Formula, Symmetry, Case, Functional, Result, expt.
LiMgPtPb, F-43m, -, PBEsol, volume 17.7 Å³/atom, -
Cs2WBr6, Fm-3m, -, r²SCAN, bulk modulus 12 GPa, -
UNiCu₄, F-43m, -, PBEsol, longitudinal speed of sound in a polycrystal 4.804 km/s; transverse speed of sound in a polycrystal 2.475 km/s; elastic Debye temperature 348.1 K, -
AlW₅, C2/m, -, HSE06, bulk modulus 277 GPa, -
Ag8Al, I4/mmm, -, GFN1-xTB (tight binding), shear modulus (Hill average) 17.27 GPa; Young's modulus (Hill average) 49.02 GPa; elastic constant C11 126.7 GPa; elastic constant C12 81.27 GPa; elastic constant C13 94.46 GPa; elastic constant C33 113.1 GPa, -
TaMn₂AlB₄, Pmmm, -, LDA, net moment 0.19 μB/atom, -
FeCo₃Ag, Cmcm, -, HSE06, computed band gap 0.00 eV, -
P₂O₅, C2/c, -, HSE06, computed smallest direct gap 7.473 eV, -
Ni₂PdCuSn₄, P-3m1, -, PBEsol, volume 17.8 Å³/atom, -
LiLuRhSb, F-43m, -, SevenNet-0 (machine-learned potential), longitudinal speed of sound in a polycrystal 3.871 km/s; transverse speed of sound in a polycrystal 1.485 km/s; elastic Debye temperature 191.9 K, -
Nb2C, P-3m1, +1.2% shear strain between [1-100] and [11-20], r2SCAN+rVV10, density of states within about 0.2 eV of the Fermi level 0.334 states/eV per atom; mean Fermi velocity 3.282 10⁵ m/s, -
Ag5Au2SnSb, Imm2, on the lattice of In5Au2SnSb, PBEsol, mean distance to the nearest neighbour 2.809 Å; mean distance from the Ag site to its first shell of neighbours 3.068 Å, -
gahnite (ZnAl₂O₄), -, -0.5% uniaxial strain along [110], rigid-ion Morse (force field), volume 9.3 Å³/atom, unstrained ZnAl2O4 (Fd-3m): volume 9.44 Å³/atom (diffraction)
cubic BN, -, +1% biaxial strain in the (111) plane, LDA, volume 5.9 Å³/atom, unstrained BN (F-43m): volume 5.91 Å³/atom (diffraction)
MgCdHg₂Te₄, R3m, -, r²SCAN, bulk modulus 40 GPa, -
Ga₆TeSe₂S₃, P3m1, +1% uniaxial strain along [1-100], r2SCAN+D3(BJ), computed band gap 0.38 eV, -